| compound | symmetry | case | functional | remark | static permittivity | experimental value |
|---|---|---|---|---|---|---|
| silver hexafluorotantalate (AgTaF<sub>6</sub>) | #132 | - | r2SCAN | - | 10.7 | - |
| tetragonal lanthanum oxyfluoride | - | - | PBEsol | - | 14.7 | - |
| MgCd<sub>3</sub>S<sub>3</sub>Se | #156 | -2.4% biaxial strain in the (0001) plane | PBEsol | doubtful | 8.9 | - |
| NaScH<sub>4</sub> | #63 | - | GAM | - | 11.3 | - |
| triclinic magnesium pyrovanadate | - | -1% biaxial strain in the (010) plane | r2SCAN | - | 11.5 | unstrained Mg2V2O7 (P-1): static permittivity 10.5 (polycrystal, microwave dielectric measurement) |
| potassium nitrite (KNO<sub>2</sub>) | #5 | - | PBEsol | - | 5.3 | KNO2 (phase not stated): static permittivity 25 (305 K) |
| RbTaO3 | Pm-3m | on the lattice of KTaO3 | PBEsol | doubtful: two programs disagree under PBEsol | 216.3 | unstrained RbTaO3 (Pm-3m): static permittivity 1500 (300 K, LCR meter) |
| MgZnS<sub>2</sub> | #33 | - | r2SCAN | - | 7.4 | - |